Simulation summary

We ran PBE on W2S3Se (space group P-3m1) and found that its calculated band gap E_g is 0.5 eV. When trigonal Ti2CrN3 (space group P-3m1, #164) ([1-100], [0001] shear strain component = +6.75%) is calculated with WC, the calculated band gap E_g is 0.0 eV. We ran PBE on cubic double perovskite Ba2BiTaO6 (uniaxial strain ε = -1% along [001]) and found that its calculated band gap E_g is 2.7 eV. Experiment gives Ba2BiTaO6 (R-3) a band gap of 3.2 eV (film, 40 nm, optical absorption). We ran LDA on rhombohedral NiPtF6 (space group R-3, #148) (-1.5% (0001) biaxial strain) and found that its calculated band gap E_g is 0.7 eV. When trigonal ordered Hf0.2Ti0.8Se2 (space group P-3m1, #164) ((0001) biaxial strain, ε_∥ = +2.4%, ε_⊥ = 0) is calculated with PBE+D3(BJ), the calculated band gap E_g is 0.0 eV. We ran GW (G0W0@PBE) on S (space group P3221) and found that its calculated band gap E_g is 3.3 eV. Experimentally, S (native sulfur, Fddd) has a band gap of 2.6 eV (approximate). When Mg3ZnO4 (space group Pm-3m) is calculated with PW91, the calculated band gap E_g is 2.3 eV. We ran HSE06@PBE on SnO (space group Pmn21) (+1% biaxial strain in the (010) plane, other dimensions held) and found that its calculated band gap E_g is 2.0 eV. As measured, unstrained SnO (P4/nmm) has a band gap of 0.7 eV (indirect, optical absorption). We ran rSCAN on monoclinic ordered Si0.5Sn0.5 (space group Cm, #8) and found that its calculated band gap E_g is 0.0 eV. When hexagonal ordered W0.5Mo0.5SSe (space group P-6m2, #187) is calculated with r2SCAN+D3(BJ), the calculated band gap E_g is 0.6 eV. Experiment gives W0.5Mo0.5SSe (alloy, P63/mmc) an optical gap of 1.74 eV (nanostructure, UV-Vis absorbance). We ran TPSS on monoclinic In2GaAsSb2 (space group C2, #5) (ordering with C2 symmetry, 56% of pairs unlike) and found that its calculated band gap E_g is 0.0 eV. When Hf4Al2CN (space group P-3m1) is calculated with MS2, the calculated band gap E_g is 0.0 eV.